First-principles data

Crystal & Space group & System & experiment & Theory & Remark & Result \\
\hline
CdI2 & - & sheet, -0.8% biaxial strain in its plane & - & PBE+D3 & - & ionization potential 6.25 eV \\
YAl3N4 & No. 65 & -1.5% (001) biaxial strain & - & DFT (PBE) & - & energy relative to the unstrained cell 7.495 meV/atom; mean in-plane stress, positive in tension -7.912 GPa \\
B2 RuTi & Pm-3m & - & - & rev-vdW-DF2 & - & density of states within about 0.2 eV of the Fermi level 0.262 states/eV per atom; mean Fermi velocity 7.198 10⁵ m/s \\
La2CoO4 & No. 64 & Cmca starting structure & a = 5.488, b = 12.548, c = 5.49 Å (diffraction, on the paper's own axes) & DFT (PBEsol) & - & density 7.358 g/cm³; mean distance to the nearest neighbour 2.130 Å; lattice constant a 5.299 Å; lattice constant b 12.66 Å; lattice constant c 5.392 Å; shortest distance from Co to another atom 1.895 Å \\
WZ aluminium arsenide & - & ε_biax = -3% in the (10-10) plane, all other strains zero & unstrained AlAs (zinc blende, F-43m): highest zone-centre phonon 363 cm⁻¹ (Raman) & DFT (PBEsol) & without LO-TO splitting & top optical phonon 388 cm⁻¹ \\
YAuAs2 & P4/nmm & - & - & SevenNet-0 (machine-learned potential) & without LO-TO splitting & top optical phonon 147 cm⁻¹ \\
VMoS2Se2 & No. 187 & ε_biax = +2.4% in the (0001) plane, all other strains zero & - & PBE+D3(BJ) & - & density of states within about 0.2 eV of the Fermi level 0.188 states/eV per atom; spin polarisation near the Fermi level -25.07 %; largest spin moment on one atom 0.886 μB; energy relative to the unstrained cell 13.79 meV/atom; mean in-plane stress, positive in tension 4.992 GPa \\
Ta2W2GeSi7 & No. 44 & - & - & AM05 & - & volume 14.0 Å³ per atom \\